Computed values

According to revTPSS, NbV<sub>3</sub>Ta<sub>2</sub> (space group R-3m) has a volume of 15.6 Å³/atom.
According to SevenNet-0 (machine-learned potential), LaAg3Zn2 (space group P6/mmm) has a formation energy of -0.25 eV/atom.
According to DFT (r2SCAN), Cu<sub>2</sub>MnSiS<sub>4</sub> (space group Pmn2<sub>1</sub>) has a largest spin moment on one atom of 4.320 μB. As measured, Cu2MnSiS4 (Pmn21) has an ordered moment of 4.1 μB (for Mn, 2 K, neutron powder diffraction).
According to DFT-PBEsol, SnPb3C2Ge2 (space group Pmm2) (+1.6% biaxial strain in the (001) plane, other dimensions held) has a density of states within about 0.2 eV of the Fermi level of 0.293 states/eV per atom, an energy relative to the unstrained cell of 5.135 meV/atom and a mean in-plane stress, positive in tension of 2.071 GPa.
At the SevenNet-0 (machine-learned potential) level, Cu<sub>2</sub>V<sub>2</sub>TiTa<sub>3</sub> (space group Pmm2) shows a transverse speed of sound in a polycrystal of 1.946 km/s and an elastic Debye temperature of 262.4 K.
At the DFT (r2SCAN) level, HgCd3STe3 (space group P3m1) shows a formation energy of -0.50 eV/atom.
According to HISS, ordered AlP<sub>0.5</sub>Sb<sub>0.5</sub> (space group Cm) (lattice fixed to that of Ga<sub>2</sub>PSb) has a calculated smallest direct gap of 1.710 eV.
According to hybrid DFT (HSE06), PtPdEu<sub>2</sub>Ge<sub>6</sub> (space group Amm2) has a formation energy of -0.66 eV/atom.